First-principles data

Ga3NAs2 [I-4m2] (on the lattice of Al3NAs2) was studied in DFT-r2SCAN, where its calculated band-gap energy equals 0.00 eV.
Measurements on unstrained CuBr (F-43m) find a band gap of 3.08 eV. Within DFT-PBE, copper(I) bromide-IV (+2.25% biaxial strain in the (001) plane) (remark: doubtful: the cell may not be fully relaxed) is found to have a calculated minimum direct band gap of 0.841 eV.
In the lab, LiGaMo2O8 (P-1) shows a = 6.723, b = 7.098, c = 7.258 Å (single crystal, 293 K, single-crystal diffraction, on the paper's own axes). In the lab, unstrained LiGaMo2O8 (phase not stated) shows a density of 4.13 g/cm³ (single crystal). LiGaMo2O8 [P-1] (-2.4% biaxial strain in the (010) plane) was studied in DFT-r2SCAN, where its lattice parameter a equals 6.559 Å, its mass density equals 4.351 g cm⁻³, its mean nearest-neighbour (NN) spacing equals 1.798 Å, its shortest bond length from Li to its first coordination sphere equals 1.933 Å and its longest Li–neighbour distance in the first coordination sphere equals 2.208 Å.
CoPt3Si4 [Pm] was studied in DFT-r2SCAN, where its DOS within ~0.2 eV of E_F equals 0.247 states/eV per atom.
Sr2HfZrO6 [P4/m] was studied in MACE-MPA-0+D3(BJ) (machine-learned potential), where its elastic stiffness coefficient c44 equals 91.03 GPa, its isotropic Poisson ratio (VRH) equals 0.243, its polycrystalline longitudinal sound velocity equals 6.605 km/s, its aggregate shear-wave velocity V_S equals 3.847 km/s and its Debye temperature (elastic) equals 527.9 K.
Within DFT-PBEsol, CrTiNbN3 [P-3m1] (+1.2% uniaxial strain along [0001]) is found to have a V/N of 9.5 Å³ per atom.
Within PET-MAD-S 1.6 (machine-learned potential), ZrVSiGe [Pmm2] (at 10 GPa) is found to have a V/N of 15.2 Å³ per atom.
Mg2Cd6S3Se5 [Cm] (+1% biaxial strain in the (001) plane) was studied in WC, where its calculated minimum direct band gap equals 0.924 eV.
Si4C3Ge [P-4m2] was studied in DFT-PBEsol, where its calculated band-gap energy equals 0.00 eV.
Within DFT-r2SCAN, GeTi2O6 [C222] (remark: doubtful: it includes the strain energy of another functional's geometry) is found to have a formation enthalpy of -2.70 eV atom⁻¹.
A two-dimensional structure of Mo2SeS3 (-0.8% uniaxial strain along a shortest lattice vector) was studied in DFT-PBE, where its hole effective mass m_h* harmonically averaged over directions equals 0.592 m_0.
Ho5Eu3MnGa3 [P6_3mc] was studied in PBE+U, where its lattice parameter a equals 10.11 Å and its cell length c equals 7.449 Å.